{"compound": "BaPdSbO6", "space_group": "P312, trigonal", "method": "GGA-PBEsol", "density of states N(E) averaged over approximately EF ± 0.4 eV [states/eV per atom]": 0.639}
{"compound": "HgGeS", "system": "(11-20)-oriented film, with a thickness of about 9 Å", "method": "HSE06", "remark": "doubtful: this k-mesh is coarse for a metal", "electron affinity (EA) [eV]": 4.2}
{"compound": "CoAuCu4Sn6 (100) surface", "space_group": "C2/m, monoclinic", "system": "t_film = 18.7 Å", "method": "HSE06", "calculated energy band gap [eV]": 0.0}
{"compound": "ZrPd5As", "space_group": "P4/mmm, tetragonal", "method": "r2SCAN+D3(BJ)", "density of states N(E) averaged over approximately EF ± 0.4 eV [states/eV per atom]": 0.347}
{"compound": "LaSc2Al3 (110) surface", "space_group": "P4/mmm, tetragonal", "system": "t_film = 12.2 Å", "method": "HSE12s+SOC", "workfunction [eV]": 3.5}
{"compound": "NaScP2S6", "space_group": "Fdd2, orthorhombic", "system": "substitutional Bi on the S site (site 2 of 3), 1/24 substitution", "method": "r2SCAN+D3(BJ)", "remark": "doubtful", "calculated width of the largest electronic gap close to EF [eV]": 0.839}
{"compound": "LuGe2TaO8", "space_group": "I-4", "system": "S substituting for O (site 2 of 2), 1 in 16", "method": "MACE-MPA-0 (machine-learned potential)", "substitution energy E_sub [eV]": 4.1}
{"compound": "Sr2CaAg3 (11-20) surface", "space_group": "P-3m1, trigonal", "system": "t_film = 8.0 Å", "method": "SOGGA", "workfunction [eV]": 2.7}
{"compound": "CdHg4SSe4", "space_group": "F222", "system": "Zn substituting for Hg (next to 4 Se), 1 in 12", "method": "optB88-vdW", "calculated E_LUMO − E_HOMO [eV]": 0.000}
{"compound": "Pb8S2Te5Se", "space_group": "P2/m, monoclinic", "method": "GFN1-xTB (tight binding)", "shear modulus (VRH average) [GPa]": 49.60, "polycrystalline Young's modulus (Hill) [GPa]": 127.8, "max. Γ phonon freq. (computed cell) [cm^-1]": 256.8, "ΔE_mix vs. R-3m Pb4SSe3 and R-3m Pb4STe3 [meV per atom]": -0.432, "isotropic Poisson ratio (VRH)": 0.288, "speed of sound (longitudinal, polycrystalline) [km/s]": 4.266}
{"compound": "In5Sn6 (110) surface", "space_group": "C2/m, monoclinic", "system": "t_film = 5.4 Å", "method": "GGA-PBEsol", "nearest-neighbor distance averaged over all atoms [Å]": 3.071, "distance between the top and bottom atomic planes of the slab [Å]": 3.204, "min. internuclear distance [Å]": 3.044}
{"compound": "LaRhNiAl2", "space_group": "P4/nmm", "system": "(100) surface, 8.5 Å film", "method": "r2SCAN+rVV10", "density of states N(E) averaged over approximately EF ± 0.2 eV [states/eV per atom]": 0.742}
{"compound": "AgGaSSe", "space_group": "I2_12_12_1, orthorhombic", "system": "substitutional Hg on the Ag site, 1/10 substitution", "method": "LDA", "calculated width of the largest electronic gap close to EF [eV]": 0.359, "calculated E_LUMO − E_HOMO [eV]": 0.000, "expt.": "AgGaSSe (alloy, I-42d): band gap = 2.33 eV (nanostructure, UV-vis absorption edge extrapolation)"}
{"compound": "AlP3 (10-11) surface", "space_group": "R-3m, rhombohedral", "system": "t_film = 10.2 Å", "method": "v2-sregTM", "electron affinity (EA) [eV]": 4.0}
{"compound": "Zr2PtGa2", "space_group": "P4/mbm, tetragonal", "system": "substitutional vanadium on the Zr site, 1/12 substitution", "method": "GGA-PBEsol", "substitution energy E_sub [eV]": 1.7}
{"compound": "Sc5SiS5", "space_group": "C2/m, monoclinic", "method": "MACE-MPA-0 (machine-learned potential)", "formation energy from the elements [eV atom⁻¹]": -1.7}